DFT-PBE predicts that Sc2GeSiO7 in Cm, no. 8 has an average electron effective mass of 2.37 m_0. DFT (r2SCAN) predicts that Fe7Ru in P-6m2 (at 16 GPa) has a density of states within about 0.2 eV of the Fermi energy of 1.003 states/eV per atom. DFT (LDA) gives ZnRbCO3F in P-6m2, no. 187 (remark: doubtful) a harmonic average of the effective mass of holes over crystal directions of 2.318 m_0. SevenNet-l3i5 (machine-learned potential) gives CrN in P6_3/mmc, no. 194 a formation enthalpy of -0.58 eV atom⁻¹. As measured, CrN (Fm-3m) has a formation enthalpy of -125 kJ/mol (298 K). SevenNet-0 (machine-learned potential) gives Al2BiLuO6 in R3, no. 146 (-2.4% equibiaxial strain in (0001)) an average volume per atom of 10.4 Å^3/atom. SevenNet-0 (machine-learned potential) gives ceria (CeO2) (-1% equibiaxial strain in (111)) an average volume per atom of 13.5 Å^3/atom. Experiment gives unstrained CeO2 (Fm-3m) a volume of 13.20 Å³/atom (diffraction). rev-vdW-DF2 predicts that PbK2ClF6 in Fm-3m, no. 225 (pressure: 2 GPa) has a density of states within about 0.2 eV of the Fermi energy of 0.818 states/eV per atom. DFT-PBEsol gives NbZrCN in P4/mmm, no. 123 (+3.6% biaxial (001) strain at constant perpendicular cell length) (remark: without LO-TO splitting) a highest phonon wavenumber at q = 0 (without LO–TO splitting) of 607 cm⁻¹. PBE+D3(BJ) gives ordered In0.5Ga0.5Se0.5Te0.5 in P-6m2, no. 187 (+1% equibiaxial strain in (0001)) an average volume per atom of 30.0 Å^3/atom. PET-MAD-S 1.6 (machine-learned potential) gives wurtzite GaAs ([11-20] axis strained uniaxially by -0.75%) an E_strain of 0.428 meV per atom and a uniaxial stress (tension positive) of -0.811 GPa. DFT-PBEsol predicts that AcN in P6_3mc, no. 186 (-0.75% equibiaxial strain in (0001)) (remark: without LO-TO splitting) has a highest phonon wavenumber at q = 0 (without LO–TO splitting) of 394 cm⁻¹. PET-OMat-S (machine-learned potential) gives CaBe2Ge2-type Ni2LaAs2 (-2.4% equibiaxial strain in (001)) an E_strain of 9.607 meV per atom and an average of the two in-plane principal stresses (tension taken as positive) of -3.886 GPa. PET-OMat-S (machine-learned potential) gives NiCo2TiSi2 in Pmc2_1, no. 26 ([100] axis strained uniaxially by -3%) an average volume per atom of 12.0 Å^3/atom. DFT-PBE predicts that NaSr2O6Br in Fm-3m has a calculated band gap of 0.86 eV. AM05 gives Pd3Ni5 in Pm (+2.4% biaxial strain in the (001) plane, other dimensions held) a density of states within about 0.2 eV of the Fermi energy of 2.068 states/eV per atom, a spin polarisation of the electronic states near the Fermi level of -81.05 % and a max. atomic spin moment ms of 0.773 μB. EAM (force field) predicts that MoTi in Cmmm, no. 65 (pressure: 12 GPa) (remark: doubtful: it relaxed to a cell whose proportions differ from the given one's by over 8%) has an average volume per atom of 15.5 Å^3/atom.